DFT results

compound	symmetry	case	theory	remark	bulk modulus B [GPa]	lab value
PtAu	P-6m2	-	EAM (force field)	-	165	-
trigonal Se	-	-	LAK	-	17	bulk modulus 8.3 GPa (298 K)
LaRuFe2O6	R3	-	PET-OMat-S (machine-learned potential)	-	143	-
Sn5Ge3	P-43m	-	GFN1-xTB (tight binding)	-	63	-
RuAuAg2	Pmm2	-	PET-OMat-S (machine-learned potential)	-	136	-
wurtzite CdSe	P63mc	-	PBEsol	-	52	bulk modulus 54 GPa (polycrystal, 298 K)
In2Ga3AlP6	P3m1	-	PBEsol	-	77	-
MgHfO3	Pnma	-	MACE-MPA-0 (machine-learned potential)	-	171	-
cubic CsPbBr3	Pm-3m	-	LDA	-	25	CsPbBr3 (orthorhombic perovskite, Pnma): bulk modulus 17.5 GPa (300 K, high-pressure synchrotron powder XRD)
rutile MnF2	P42/mnm	-	PBE	-	86	bulk modulus 89.81 GPa (rutile, 298 K, adiabatic, Hill average from single-crystal elastic constants, ultrasonic pulse)
Co3PtSi4	R3	-	PET-OMat-S (machine-learned potential)	-	206	-
HfTaSi8C10	Cm	-	PET-OMat-S (machine-learned potential)	-	193	-
Zn4SeTe3	R3m	-	PET-MAD-S 1.6+D3(BJ) (machine-learned potential)	-	52	-
Cu2InGaO5	P6_3/mmc	-	SevenNet-l3i5 (machine-learned potential)	-	141	-
SiO2	P6_222	-	SevenNet-0 (machine-learned potential)	-	133	bulk modulus 54 GPa (high quartz, high-temperature phase)
TaNbN2	Imm2	-	PBEsol	-	350	-
Cu	Fm-3m	-	PBEsol	-	173	bulk modulus 137.8 GPa
HfGeO4	Cmmm	-	PBE	-	198	HfGeO4 (I41/a): bulk modulus 242 GPa (high-pressure angle-dispersive powder X-ray diffraction)
wurtzite AlP	-	-	PBE	-	82	AlP (F-43m): bulk modulus 95 GPa
ferroelectric LiTaO3	-	-	PET-MAD-S 1.6 (machine-learned potential)	-	127	bulk modulus 124.6 GPa (single crystal, 298 K, constant E, Reuss value from measured single-crystal elastic constants)
GaAlB2N4	P3m1	-	PBEsol	-	249	-
SiGe	Pmm2	-	MACE-MPA-0 (machine-learned potential)	-	78	-
L10 PdPt	-	-	SevenNet-0 (machine-learned potential)	-	185	-
Fe	Fm-3m	-	PBEsol	doubtful	300	Fe (Im-3m): bulk modulus 168.3 GPa (300 K)
tausonite (SrTiO3)	-	using the CaTiO3 cell parameters	r²SCAN	-	227	unstrained SrTiO3 (cubic, Pm-3m): bulk modulus 183 GPa (polycrystal, 293 K, isotropic average from single-crystal data)
GaBiO4	P3_121	-	SevenNet-l3i5 (machine-learned potential)	-	16	-
rock-salt HgTe	Fm-3m	started as rocksalt	MACE-MPA-0 (machine-learned potential)	-	45	HgTe (zincblende, F-43m): bulk modulus 42.3 GPa
CoRu	Cmcm	-	PET-OMat-S (machine-learned potential)	-	228	-
Cr2MoO9	Cmmm	-	PET-OMAD-S (machine-learned potential)	-	166	-
fluorite-type PtGa2	-	-	PBEsol	-	133	-
Cr	Im-3m	-	PBE	-	260	bulk modulus 160.1 GPa (293 K)
BaCaSi4	P-3m1	-	PBE	-	55	-